{"compound": "rock-salt NaBr", "space_group": "Fm-3m", "method": "GGA-PBEsol", "average volume per atom [A^3/atom]": 26, "experiment": "volume = 26.65 Å³/atom (305 K, diffraction)"}
{"compound": "AlGaP2", "space_group": "P-4m2", "method": "optB88-vdW", "average volume per atom [A^3/atom]": 21}
{"compound": "hexagonal V3S4 (trivanadium tetrasulfide)", "space_group": "P6_3/m", "method": "r²SCAN", "average volume per atom [A^3/atom]": 17, "experiment": "volume = 16.91 Å³/atom (170 K, diffraction)"}
{"compound": "CsCl-type LiMg", "method": "GGA-PBE", "average volume per atom [A^3/atom]": 20}
{"compound": "YInGa4Al2N8", "space_group": "Pm", "method": "GGA-PBEsol", "average volume per atom [A^3/atom]": 12}
{"compound": "SnSi2Ge3", "space_group": "Pmn21", "method": "GGA-PBE", "average volume per atom [A^3/atom]": 24}
{"compound": "InAlGa4As6", "space_group": "P3m1", "method": "PET-MAD-S 1.6+D3(BJ) (machine-learned potential)", "average volume per atom [A^3/atom]": 23}
{"compound": "TiTaGe2Si2", "space_group": "F222", "method": "GGA-PBEsol", "average volume per atom [A^3/atom]": 15}
{"compound": "monoclinic C2 Ge1 O4 Si3", "space_group": "C2", "method": "MACE-MPA-0+D3(BJ) (machine-learned potential)", "average volume per atom [A^3/atom]": 12}
{"compound": "tetragonal ordered Cs0.5Rb0.5H", "space_group": "P4/mmm", "method": "r²SCAN", "average volume per atom [A^3/atom]": 30}
{"compound": "trigonal ordered In0.5Ga0.5P", "space_group": "P3m1", "method": "PET-OMat-S (machine-learned potential)", "average volume per atom [A^3/atom]": 24}
{"compound": "Eu4Cl5F3", "space_group": "P-43m", "method": "SevenNet-l3i5 (machine-learned potential)", "average volume per atom [A^3/atom]": 24}
{"compound": "monoclinic ordered Ge0.5Sn0.5O", "space_group": "Cm", "method": "GGA-PBEsol", "average volume per atom [A^3/atom]": 15}
{"compound": "rhombohedral C (carbon)", "space_group": "R-3m", "method": "DFT-LDA", "average volume per atom [A^3/atom]": 9, "experiment": "C (Fd-3m): volume = 5.67 Å³/atom (293 K, diffraction)"}
{"compound": "trigonal Hg4 S4 Se1 Te3 Zn4", "space_group": "P3m1", "method": "Stillinger-Weber (force field)", "average volume per atom [A^3/atom]": 26}
{"compound": "tetragonal Hf1 O6 Sr2 Zr1", "space_group": "P4/mmm", "method": "PET-MAD-S 1.6 (machine-learned potential)", "average volume per atom [A^3/atom]": 14}